HSE06 hybrid DFT gives Sb2O2Se (I4/mmm) a calculated direct gap E_g,dir of 1.578 eV and a hole effective mass m_h* harmonically averaged over directions of 0.427 m_e.
PET-MAD-S 1.6+D3(BJ) (machine-learned potential) gives Cd₅ZnSeS₃Te₂ (Cm, no. 8) a VRH shear modulus G of 16.24 GPa, an aggregate Young's modulus Y (VRH) of 44.20 GPa, a highest zone-center phonon frequency of the computed cell of 298.9 cm^-1, a mixing energy relative to Cd₅ZnSe₄Te₂ and Cd₅ZnS₄Te₂ in the Cm structure of -1.075 meV per atom, a Poisson's ratio ν_H in the Hill approximation of 0.361 and a longitudinal wave velocity of the polycrystalline aggregate of 3.739 km/s.
PET-OMAD-S (machine-learned potential) predicts that TiFeCoIn (F-43m) (remark: without LO-TO splitting) has a highest optical phonon frequency at Γ of 246 cm^-1.
Stillinger-Weber (force field) gives Cd₂Hg₄Se₃S₃ (P1, no. 1) a transverse wave speed c_T in a polycrystalline solid of 1.901 km/s and a Θ_D (elastic) of 212.4 K.
DFT (PBEsol) gives Cs3Ag3As2 (R-3m) a wavenumber of the lowest-lying optical phonon at the Brillouin zone centre (negative if imaginary) of 38.85 cm^-1, a relative permittivity ε_r (electronic contribution, averaged over directions) of 7.511 and a directionally averaged long-wavelength refractive index of 2.741.
DFT-LDA predicts that La₃ScS (Pm-3m, no. 221) has a formation energy of -0.64 eV per atom.
DFT (PBEsol) gives GaB3Sb3As (Pmm2) a calculated band-gap energy of 0.27 eV.
DFT (PBEsol) gives MgZn₂S₃ (I-4m2, no. 119) (+1.5% shear deformation between [001] and [110]) an E(ε) − E(0) of 0.507 meV per atom and a tangential stress of 0.532 GPa.
HSE06+BSE gives Ba2CN2Br2 (C2/m) (-0.5% biaxial strain in the (001) plane) an electron–hole binding energy of the lowest direct excitonic state of 1.146 eV and a n_BSE(589 nm) of 1.996.
BEEF-vdW predicts that GaAl₂B₂As₅ (Imm2, no. 44) has an electron effective mass m* of 0.36 m_e.
HSE06 hybrid DFT gives CaTe (P6₃/mmc, no. 194) an average volume per atom of 32.8 Å³ per atom. Experimentally, CaTe (Fm-3m) has a volume of 31.93 Å³/atom (diffraction).
PET-OMat-S (machine-learned potential) gives Ni2B (P63/mmc) a wavenumber of the lowest-lying optical phonon at the Brillouin zone centre (negative if imaginary) of 76.24 cm^-1.
HSE06 hybrid DFT predicts that Ga₂Te₅ (I4/m, no. 87) (under uniaxial strain of +1.5% in the [100] direction) (remark: without LO-TO splitting) has a highest optical phonon frequency at Γ of 237 cm^-1.
rev-vdW-DF2 gives BiSc3In2N6 (P3m1) a calculated band-gap energy of 0.59 eV.
rev-vdW-DF2 predicts that In₃AlSbP₃ (Pmm2, no. 25) has an average volume per atom of 27.2 Å³ per atom.
MACE-MPA-0 (machine-learned potential) predicts that Sr₂Ru₄Ge₂AsP (Amm2, no. 38) (-2% (100) biaxial strain) has a wavenumber of the lowest-lying optical phonon at the Brillouin zone centre (negative if imaginary) of 89.08 cm^-1.